Calculated properties

compound & space group & case & observed & method & remark & result \\
\hline
skippenite (Bi$_{2}$Se$_{2}$Te) & - & - & volume 29.43 Å³/atom (diffraction) & PBE+D3(BJ) & - & volume 30 Å³ per atom \\
Ga$_{4}$InAlP$_{4}$As$_{2}$ & Cm, #8 & under biaxial strain of +2% in the (100) plane & - & DFT (r2SCAN) & - & direction-averaged hole mass m$_{h}$ (harmonic mean) 0.219 m_e \\
Ge$_{5}$Si & Imm2, #44 & - & - & DFT (PBEsol) & doubtful: the gap is so narrow that the bands may be crossed or inverted & computed band gap 0.1 eV \\
ZnCd$_{2}$Te$_{3}$ & Cmc2$_{1}$, #36 & under biaxial strain of +2% in the (010) plane & - & DFT (PBEsol) & - & volume 33 Å³ per atom \\
TaVO$_{4}$ & Cmc2$_{1}$, #36 & - & - & DFT (PBE) & - & max. atomic spin moment m$_{s}$ 1.822 Bohr magnetons \\
CoPtSi & F-43m, #216 & - & - & DFT (PBE) & - & ρ$_{calc}$ 11.20 g/cm3; mean nearest-neighbor separation 2.386 Å; a 5.510 Å; ⟨d$_{NN}$⟩ (Co site, 4-fold coordination) 2.386 Å \\
Ti$_{3}$SnSe$_{8}$ & P-4, #81 & - & - & DFT (PBEsol) & doubtful & volume 27 Å³ per atom \\
La2LuAlO6 & R-3 & - & - & DFT (PBE) & - & ΔH$_{f}$ -3.4 eV/atom \\
SnTi$_{2}$Ba$_{3}$O$_{9}$ & Cmmm, #65 & - & - & DFT (PBE) & - & computed band gap 2.3 eV \\
ordered Ge$_{0.75}$Si$_{0.25}$ & P-6m2, #187 & ε = +2% along [0001], all other strain components zero & - & DFT (PBE) & without LO-TO splitting & top zone-centre optical mode 422 cm^-1 \\
GeBi$_{2}$Te$_{4}$ & - & 2D form, isotropic in-plane strain of +2% & - & DFT (PBEsol) & - & mean nearest-neighbor separation 3.026 Å; vertical distance between the top and bottom atoms 10.71 Å; smallest first-neighbour distance of germanium 2.998 Å; longest Ge bond length in the first coordination shell 2.998 Å \\
CoNbSi & P-62m, #189 & strained +1.12% in shear between [0001] and [1-100] & - & DFT (PBEsol) & - & computed band gap 0.0 eV \\